Formula & Space group & Case & Functional & Calculated minimum direct energy gap [eV] & measured \\
\hline
K2SiF6 & Fm-3m & -0.5% biaxial strain in the (111) plane & PBE & 8.190 & unstrained K2SiF6 (Fm-3m): optical gap 9.6 eV (powder, 7.3 K, exciton peak in synchrotron VUV luminescence excitation spectrum) \\